Simulation summary

Compound  Space group  Method  Result  measured
UNpMnFe  F4̄3m  DFT (r2SCAN)  uranium site moment 1.57 μ_B; neptunium site moment 3.14 μ_B; manganese site moment -3.15 μ_B; iron site moment -2.55 μ_B  -
K₂Ce₂TiS₆  C2/m  r2SCAN+rVV10  cerium site moment 0.91 μ_B; titanium site moment 0.16 μ_B  -
Rb₄Y₃PuO₈  R3̄m  r2SCAN+U  plutonium site moment 4.39 μ_B  -
TaNbVRh  P4mm  DFT (r2SCAN)  tantalum site moment -0.05 μ_B; niobium site moment -0.06 μ_B; vanadium site moment 0.43 μ_B  -
Rb2KPuBr6  P21/c  r2SCAN+U  plutonium site moment 4.81 μ_B  -
KIn₂TiBr₆  P1̄  r2SCAN+U+rVV10  titanium site moment 0.88 μ_B  -
CrNi₉Ge₂  P4/mmm  DFT (r2SCAN)  chromium site moment 2.29 μ_B  -
BaYCoMnO₅  Cm  r2SCAN+U  cobalt site moment -2.33 μ_B; manganese site moment 3.52 μ_B  -
CrRh5  Cmmm  DFT (r2SCAN)  chromium site moment 2.60 μ_B  -
KSnVCl₆  P312  r2SCAN+U+rVV10  vanadium site moment 1.80 μ_B  -
Ca₃Ru₂O₇  P2/c  DFT (r2SCAN)  ruthenium site moment 1.12 μ_B  Ca3Ru2O7 (orthorhombic bilayer Ruddlesden-Popper, Cmc21): ordered moment 1.95 μB (single crystal, for Ru, vibrating sample magnetometry)
Zr₂VNi₄As₄  Pm  DFT (r2SCAN)  vanadium site moment 1.50 μ_B  -
KVO(PO₄)  P2₁2₁2₁  r2SCAN+U  vanadium site moment 0.71 μ_B  -
Fe₃GaAs  P6̄m2  DFT (r2SCAN)  gallium site moment -0.09 μ_B; arsenic site moment -0.06 μ_B  -
AmZnPO  R-3m  DFT (r2SCAN)  americium site moment 5.47 μ_B; phosphorus site moment -0.07 μ_B; oxygen site moment -0.07 μ_B  -
K2TaBr6  P21/c  r2SCAN+rVV10  tantalum site moment 0.61 μ_B  -